Formula & Space group & Case & Method & Remark & Volume per atom [Å³ per atom] & experiment \\
\hline
La$_{3}$Au$_{3}$SbP$_{2}$H$_{3}$ & No. 146 & - & vdW-DF2 & - & 21.2 & - \\
ScRhAu$_{2}$ & No. 123 & -3% strain applied along the [110] axis & r2SCAN & - & 16.4 & - \\
cubic double perovskite Ba$_{2}$ZnWO$_{6}$ & - & (110) biaxial strain, ε = +3.6% & BLYP & - & 15.2 & unstrained Ba2ZnWO6 (Fm-3m): volume 13.37 Å³/atom (diffraction) \\
PbGe4S2Se3 & R3m & - & PET-OMat-S (machine-learned potential) & - & 24.0 & - \\
wurtzite CdTe & P63mc & - & PBEsol+D3(BJ) & - & 33.2 & CdTe (F-43m): volume 34.01 Å³/atom (diffraction) \\
HfZrNiGa3 & R3m & - & HSE12s & - & 16.1 & - \\
GaBAs2 & R3m & at 5 GPa & MACE-MPA-0 (machine-learned potential) & - & 17.6 & - \\
Mg$_{2}$AgInSe$_{4}$ & No. 121 & (100) biaxial strain, ε = +1.5% & PET-OMat-S (machine-learned potential) & - & 28.1 & - \\
V$_{2}$AuC & No. 166 & - & LDA & - & 12.0 & - \\
Y$_{2}$In$_{3}$Ga$_{3}$Sb$_{8}$ & No. 156 & - & r2SCAN & - & 34.3 & - \\
Zr$_{3}$Sb$_{2}$O$_{3}$ & No. 63 & - & SevenNet-l3i5 (machine-learned potential) & doubtful: it relaxed to a cell whose proportions differ from the given one's by over 8% & 23.2 & - \\
CdAg2SnS4 & I-4 & - & HSE06 & - & 24.9 & - \\
BaPdAlGa & No. 160 & - & PBEsol & - & 24.6 & - \\
ScRhCuAl & No. 216 & - & PET-OMAD-S (machine-learned potential) & - & 14.6 & - \\
NiPSe3 & C2/m & +3.6% biaxial strain in the (001) plane & rVV10 & not the ground state & 23.0 & - \\
SnCd2Te3 & Ama2 & - & PBEsol & - & 28.2 & - \\